Computed values

We ran DFT (r2SCAN) on orthorhombic CoPt₃Ni₃ in #44 and found that its net magnetic moment μ is 0.79 Bohr magnetons per atom.

When monoclinic Mg₂VBr₆ in #12 is calculated with TASK, the net magnetic moment μ is 0.33 Bohr magnetons per atom.

When tetragonal CaMnRuSi₂ in #119 is calculated with HISS, the net magnetic moment μ is 0.62 Bohr magnetons per atom.

We ran PBEsol+U+D3(BJ)-ATM on the (100) facet of monoclinic KSmPdO₃ in #12 (6.3 Å film) and found that its net magnetic moment μ is 0.83 Bohr magnetons per atom.

We ran DFT (r2SCAN) on the (110) surface of Cr5Al in P4/mmm (4.1 Å film) (remark: doubtful) and found that its net magnetic moment μ is 0.75 Bohr magnetons per atom.

When cubic Fe₃Sn in #221 is calculated with DFT (PBEsol), the net magnetic moment μ is 1.72 Bohr magnetons per atom. Measurements on Fe3Sn (P63/mmc) find a net moment of 1.7 μB/atom (at 2 K, by SQUID magnetometry, on a single crystal).

When the (100) facet of tetragonal Cs₂NiBr₅ in #107 (18.8 Å film) is calculated with vdW-DF-C09, the net magnetic moment μ is 0.12 Bohr magnetons per atom.

When orthorhombic ZrTa₂MoS₈ in #25 is calculated with optB86b-vdW (remark: doubtful: a missing or small moment may come from starting with too little spin, or none), the net magnetic moment μ is 0.00 Bohr magnetons per atom.

We ran N12 on a (001) film of MoRu6 (about 12 Å thick ({210} on the underlying cubic axes), with Fe for the outermost Ru) and found that its net magnetic moment μ is 0.29 Bohr magnetons per atom.

We ran HISS on the (0001) facet of rhombohedral IrPt₃Ni₃ in #148 (8.6 Å film) and found that its net magnetic moment μ is 0.86 Bohr magnetons per atom.

We ran hybrid DFT (HSE06) on the (110) surface of Mn2FeAs in F-43m (4.0 Å film) and found that its net magnetic moment μ is 2.68 Bohr magnetons per atom.

We ran DFT (r2SCAN) on the (100) facet of tetragonal HfCrN in #129 (7.7 Å film) (remark: doubtful) and found that its net magnetic moment μ is 0.29 Bohr magnetons per atom.

We ran DFT (r2SCAN) on the (101̄0) facet of hexagonal Hf₂Co₃Al in #194 (8.7 Å film) (remark: doubtful: the cells may be in different spin or electronic states, so their differences needn't come from the stated change) and found that its net magnetic moment μ is 0.24 Bohr magnetons per atom.

We ran DFT (PBEsol) on the (100) surface of FeCoPt in Imm2 (3.9 Å film) and found that its net magnetic moment μ is 1.77 Bohr magnetons per atom.

We ran DFT (LDA) on the (101) surface of U2SbN2 in I4/mmm (10.9 Å film) and found that its net magnetic moment μ is 0.60 Bohr magnetons per atom.

When the (100) facet of orthorhombic K₂CuVSe₄ in #70 (6.9 Å film) is calculated with DFT (r2SCAN) (remark: doubtful: the run may have ended in a false, metastable or unconverged electronic or spin state), the net magnetic moment μ is 0.18 Bohr magnetons per atom.

When orthorhombic Ba₄FeCuO₄F₄ in #65 is calculated with hybrid DFT (HSE06) (remark: doubtful), the net magnetic moment μ is 0.21 Bohr magnetons per atom.

When monoclinic TaMnFe₂Co₄As₄ in #6 is calculated with DFT (r2SCAN), the net magnetic moment μ is 0.99 Bohr magnetons per atom.

We ran DFT (PBEsol) on the (100) facet of tetragonal GdNi₄As₂ in #136 (14.4 Å film) and found that its net magnetic moment μ is 1.03 Bohr magnetons per atom.

When orthorhombic Nb₃MoCoNiCu₂ in #25 is calculated with DFT (PBEsol), the net magnetic moment μ is 0.03 Bohr magnetons per atom.

When hexagonal EuHgPb in #186 is calculated with DFT (r2SCAN), the net magnetic moment μ is 2.34 Bohr magnetons per atom.

We ran r2SCAN+rVV10 on the (101̄0) facet of trigonal Rb₂LiCrBr₆ in #164 (18.9 Å film) and found that its net magnetic moment μ is 0.30 Bohr magnetons per atom.

When the (110) facet of tetragonal PdNiCu in #107 (9.4 Å film) is calculated with DFT (r2SCAN), the net magnetic moment μ is 0.34 Bohr magnetons per atom.

When monoclinic MnPtS₄ in #10 is calculated with LDA (VWN)+U, the net magnetic moment μ is 0.50 Bohr magnetons per atom.

When tetragonal NbVCo₂ in #123 is calculated with hybrid DFT (HSE06), the net magnetic moment μ is 0.84 Bohr magnetons per atom.

We ran hybrid DFT (HSE06) on a (100) film of CaVO₃ (about 8 Å thick) and found that its net magnetic moment μ is 0.20 Bohr magnetons per atom.

We ran N12 on monoclinic La₄FeNiO₈ in #12 and found that its net magnetic moment μ is 0.26 Bohr magnetons per atom.

We ran HISS on the (110) facet of tetragonal RhCo₄Ga₅ in #123 (6.1 Å film) (remark: doubtful) and found that its net magnetic moment μ is 0.68 Bohr magnetons per atom.

We ran DFT (LDA) on the (001) facet of tetragonal LiUN₂ in #141 (8.3 Å film) and found that its net magnetic moment μ is 0.25 Bohr magnetons per atom.

When La3MnInS7 in P63 is calculated with DFT (LDA) (remark: not the ground state), the net magnetic moment μ is 0.42 Bohr magnetons per atom.

When the (110) facet of tetragonal TaNb₂Mn₃ in #123 (4.3 Å film) is calculated with AM05, the net magnetic moment μ is 0.62 Bohr magnetons per atom.

When the (112̄0) facet of rhombohedral Ti₂FeCoSb₂ in #160 (8.2 Å film) is calculated with DFT (r2SCAN), the net magnetic moment μ is 0.32 Bohr magnetons per atom.